Calculated properties

According to HSE, IrIBr2 (space group C2) has a calculated VBM–CBM gap of 2.46 eV.
At the PBEsol+D3(BJ) level, the (010) surface of Cs2PbSbH (space group P21/m) (11.6 Å film) (remark: doubtful: the gap is so narrow that the bands may be crossed or inverted) shows a calculated VBM–CBM gap of 0.02 eV.
According to HSEsol, monoclinic W-Pt-Ni compound WPt2Ni2 (110) (space group C2/m) (9.5-Å-thick slab) has a calculated VBM–CBM gap of 0.00 eV.
At the HSEsol level, monoclinic CsThS2F (100) (space group P21/m) (7.9-Å-thick slab) shows a calculated VBM–CBM gap of 3.94 eV.
At the r²SCAN level, rhombohedral potassium indium bromide KInBr3 (space group R3) shows a calculated VBM–CBM gap of 1.70 eV.
According to HSE, Sr4Zn3F14 (space group P-62m) has a calculated VBM–CBM gap of 7.32 eV.
At the HISS level, tetragonal magnesium zinc tungsten nitride MgZn2WN4 (100) (space group I-42m) (9.4-Å-thick slab) shows a calculated VBM–CBM gap of 1.76 eV.
According to HSE12s, rhombohedral InSbSe2 (10-10) (space group R-3m) (12.0-Å-thick slab) has a calculated VBM–CBM gap of 0.45 eV.
According to HSE, SrMgAu2Ga2 (space group P-3m1) has a calculated VBM–CBM gap of 0.00 eV.
According to GW (G0W0@r²SCAN), monoclinic cobalt aluminum chloride CoAlCl6 (space group C2) has a calculated VBM–CBM gap of 3.89 eV.
At the GGA-PBEsol level, tetragonal Ir-Ni compound IrNi (001) (space group I41/amd) (11.2-Å-thick slab) shows a calculated VBM–CBM gap of 0.00 eV.
At the HSE level, SrNbIr (space group P4/nmm) shows a calculated VBM–CBM gap of 0.00 eV.
At the HSE level, orthorhombic potassium lithium arsenide KLi2As (space group Pmmn) shows a calculated VBM–CBM gap of 1.39 eV.
According to HSE, hexagonal Y-Pt-Ag-In compound Y3Pt2AgIn3 (10-10) (space group P-62m) (13.3-Å-thick slab) has a calculated VBM–CBM gap of 0.00 eV.
At the HSE level, orthorhombic Ta-Pt compound Ta5Pt3 (space group Cmmm) shows a calculated VBM–CBM gap of 0.00 eV.
At the r²SCAN-L level, Ti10PdPt (space group C2/m) shows a calculated VBM–CBM gap of 0.00 eV.
At the HISS level, tetragonal vanadium sulfide V5S4 (101) (space group I4/m) (11.8-Å-thick slab) shows a calculated VBM–CBM gap of 0.00 eV.
At the HSE level, rhombohedral Cd2Zn3S2Se3 (11-20) (space group R3m) (6.0-Å-thick slab) shows a calculated VBM–CBM gap of 2.77 eV.
According to vdW-DF-C09, Hf2TiSnS4Se4 (space group C2/m) has a calculated VBM–CBM gap of 0.00 eV.
According to HSE06+D3(BJ), a 2D form of β-TeI (space group C2/m) (2L) has a calculated VBM–CBM gap of 1.59 eV. Measurements on bulk TeI (β, C2/m) find a band gap of 0.78 eV (single crystal, thermal gap from conductivity, electrical conductivity vs temperature).
At the r²SCAN level, trigonal magnesium lead tin selenide MgPbSnSe3 (11-20) (space group P3m1) (8.3-Å-thick slab) shows a calculated VBM–CBM gap of 1.61 eV.
According to LDA, Mg2Cd3S5 (space group R-3m) has a calculated VBM–CBM gap of 0.81 eV.
According to r²SCAN+rVV10, tetragonal Sr-Mg-Sn compound SrMg2Sn2 (100) (space group P4/nmm) (4.7-Å-thick slab) has a calculated VBM–CBM gap of 0.00 eV.
At the r²SCAN level, tetragonal Au-Ag compound AuAg4 (110) (space group I4/mmm) (8.1-Å-thick slab) shows a calculated VBM–CBM gap of 0.00 eV.
At the HSE level, the (101) surface of Hf3Ge2 (space group P4/mbm) (9.7 Å film) shows a calculated VBM–CBM gap of 0.00 eV. When bulk Hf3Ge2 (P4/mbm) is measured, the band gap is 0 eV (metallic, no gap).
According to HSE06+D3(BJ), a sheet of Sn4PtS10 (space group C2/m) (1 layer) (remark: doubtful: differences from other cells or methods may come from unequal k-meshes, smearings or other settings) has a calculated VBM–CBM gap of 2.49 eV.
At the HSE level, hexagonal Gd-Cu-Cd compound GdCuCd (10-10) (space group P-62m) (6.4-Å-thick slab) shows a calculated VBM–CBM gap of 0.00 eV.
At the r²SCAN+D3(BJ) level, monoclinic Sb2OSTe (space group C2/m) (remark: doubtful: two programs disagree under rev-vdW-DF2) shows a calculated VBM–CBM gap of 0.57 eV.
According to r²SCAN, tetragonal Ru-Au-Al compound Ru2AuAl3 (110) (space group P4/mmm) (4.3-Å-thick slab) has a calculated VBM–CBM gap of 0.00 eV.
At the vdW-DF3-opt2 level, tetragonal titanium niobium germanide TiNb2Ge2 (100) (space group P4/mbm) (13.5-Å-thick slab) shows a calculated VBM–CBM gap of 0.00 eV.
At the LDA level, a 2D form of hexagonal zirconium selenide ZrSe2 (space group P-6m2) (3L) (remark: doubtful: the gap is so narrow that the bands may be crossed or inverted) shows a calculated VBM–CBM gap of 0.06 eV. In the lab, ZrSe2 (P-3m1) shows a band gap of 1.1 eV (film, doped, 1 layer, 300 K, ARPES).
According to HSE, a (100) thin film of ytterbium ruthenium silicide YbRu2Si2 (thickness ≈ 8 Å, Au substituted for the outermost Ru) has a calculated VBM–CBM gap of 0.00 eV.